Al2NP in P-4m2 by vdW-DF3-opt2 => incompressibility 124 GPa
Cd2Zn2S3Se in Pmm2 by Stillinger-Weber (force field) => incompressibility 71 GPa
Al3NPAs in Imm2 by PET-MAD-S 1.6 (machine-learned potential) => incompressibility 101 GPa
Sc2GaAl3 in R-3m by MACE-MPA-0 (machine-learned potential) => incompressibility 97 GPa
ZnWF6 in P312 by DFT-LDA => incompressibility 76 GPa
WNi3Cd2 in P4/mmm by SevenNet-0 (machine-learned potential) => incompressibility 140 GPa
intermetallic LiHfIrSn in F-43m by AM05 => incompressibility 159 GPa
Ta5NbC6 in P-62m by GGA-PBEsol => incompressibility 278 GPa
RbPdO6Br in P312 by SevenNet-0+D3(BJ) (machine-learned potential) => incompressibility 50 GPa
Ba2Ag2Bi2Se5S in Pm by GGA-PBEsol => incompressibility 42 GPa
PbGe2Si5 in Pmm2 by HSE06 hybrid DFT => incompressibility 78 GPa
intermetallic TiAg2Au in I4/mmm by GGA-PBEsol => incompressibility 145 GPa
KRbLaBiSe4 in P2/m by PET-MAD-S 1.6 (machine-learned potential) => incompressibility 33 GPa
Mn7S3Te4 in Imm2 by MACE-MPA-0 (machine-learned potential) (remark: not the ground state) => incompressibility 35 GPa
Al3Co2 in P-3m1 by AM05 => incompressibility 148 GPa
intermetallic Ti3Cu in Immm by PET-OMat-S (machine-learned potential) => incompressibility 106 GPa
potassium lithium phosphide KLi2P in R-3m by PET-OMat-S (machine-learned potential) => incompressibility 22 GPa
Ba3La4O9 in R-3 by MACE-MPA-0 (machine-learned potential) => incompressibility 87 GPa
intermetallic SrGa3Al4 in P4/mmm by HSE06 hybrid DFT => incompressibility 62 GPa
ordered Ga0.5Al0.5S in P-6m2 by PET-OMAD-S+D3(BJ) (machine-learned potential) => incompressibility 42 GPa
Ru6Zn2SiGe3 in I4mm by GGA-PBEsol => incompressibility 228 GPa
silver copper bismuth antimonide Ag4Cu4BiSb3 in P-43m by HSE06 hybrid DFT => incompressibility 77 GPa
rubidium silver aluminum iodide Rb2AgAlI6 in Fm-3m by PBEsol+D3(BJ) => incompressibility 28 GPa
barium calcium oxide Ba3Ca4O7 in Immm by rigid-ion Morse (force field) => incompressibility 76 GPa
gallium aluminum indium arsenide Ga2AlIn2As5 in R3m by PET-OMat-S (machine-learned potential) => incompressibility 55 GPa
magnesium arsenide MgAs2 in Pna21 by GGA-PBEsol => incompressibility 45 GPa
Nb2TiSiC4 in P3m1 by GGA-PBEsol => incompressibility 194 GPa
Au2AgCuIn2 in C2 by MACE-MPA-0 (machine-learned potential) => incompressibility 80 GPa
cesium sodium indium bromide CsNaIn2Br4 in P2/m by GGA-PBEsol => incompressibility 18 GPa
Mg2SnGeP4 in I-4 by PET-OMAD-S (machine-learned potential) => incompressibility 62 GPa
cesium rubidium mercury telluride CsRbHgTe in F-43m by WC => incompressibility 14 GPa
B3 AlAs by DFT-LDA => incompressibility 76 GPa [experiment: bulk modulus 74 GPa (X-ray diffraction in a diamond anvil cell)]